DFT results

delafossite CuFeO2 (space group R-3m); r²SCAN; highest spin magnetic moment among all atomic sites: 4.042 μ_B [experiment: ordered moment = 4.4 μB (for Fe, by neutron diffraction)]
CaMgVI6 (space group P312, no. 149), +2% biaxial strain in the (0001) plane, other dimensions held; LDA; highest spin magnetic moment among all atomic sites: 2.491 μ_B
CoV2S6 (space group C2/m, no. 12), on the lattice of MnV2S6; HSE06+D3(BJ); highest spin magnetic moment among all atomic sites: 1.036 μ_B
rhombohedral erbium oxyfluoride; r2SCAN0; highest spin magnetic moment among all atomic sites: 2.980 μ_B
ZrVBr6 (space group P-31m, no. 162); revTPSS; highest spin magnetic moment among all atomic sites: 2.355 μ_B
PbMnBr2I2 (space group C2/m, no. 12), on the lattice of PbCdBr2I2; rVV10; highest spin magnetic moment among all atomic sites: 4.500 μ_B
yttrium chromite (space group R-3c, no. 167); r²SCAN (remark: not the ground state); highest spin magnetic moment among all atomic sites: 2.372 μ_B [experiment: YCrO3 (Pnma): ordered moment = 2.96 μB (for Cr, 4.2 K)]
TiCrNiAl (space group F-43m, no. 216), +2.4% uniaxial strain along [001]; HSE06; highest spin magnetic moment among all atomic sites: 3.771 μ_B; E(ε) − E(0): 2.399 meV/atom; longitudinal stress in uniaxial tension (+) or compression (−): 2.263 GPa
K2MoCl4Br2 (space group I4/mmm, no. 139); HISS; highest spin magnetic moment among all atomic sites: 1.548 μ_B
MnHgCl2 (space group C2/m); HISS; highest spin magnetic moment among all atomic sites: 4.650 μ_B
GdAuSTe (space group R-3m, no. 166); HISS; highest spin magnetic moment among all atomic sites: 7.039 μ_B
rhombohedral lanthanum ferrite, +2.4% biaxial strain in the (0001) plane, other dimensions held; r²SCAN; highest spin magnetic moment among all atomic sites: 4.092 μ_B; E(ε) − E(0): 17.64 meV/atom; mean in-plane normal stress in the tension-positive convention: 9.366 GPa [experiment: unstrained LaFeO3 (Pnma): ordered moment = 3.77 μB (powder, for Fe, time-of-flight neutron diffraction)]